MnS (P3̄m1)
functional: r2SCAN+rVV10
formation energy per atom: -1.05 eV/atom
expt.: MnS (cubic): formation enthalpy = -214.2 kJ/mol (298 K)

CsAlF₄ (I4₁/a)
functional: DFT-r2SCAN
theoretical density: 3.29 g/cm3
atomization energy per atom: 4.88 eV/atom

Mg₂Ni₃GaO₈ (R3m)
functional: DFT-r2SCAN
theoretical smallest direct gap: 0.45 eV

RbTlRe₂O₈ (I4̄)
functional: r2SCANh
theoretical E_gap: 4.63 eV

spinel Ag₂WO₄
functional: DFT-HSE06
theoretical E_gap: 3.36 eV
expt.: band gap = 3.21 eV (powder, diffuse reflectance)

CuMnSeI (Cc)
functional: a study of an altermagnet's splitting in HSE06 (with r2SCAN's k-mesh correction)
HSE06 mean altermagnetic band splitting: 0.062 eV

Cs₃H₂PO₃(HPO₃) (Cm)
functional: DFT-r2SCAN
theoretical E_gap: 5.26 eV

NaCaScF₆ (P3)
functional: DFT-HSE06
theoretical E_gap: 8.80 eV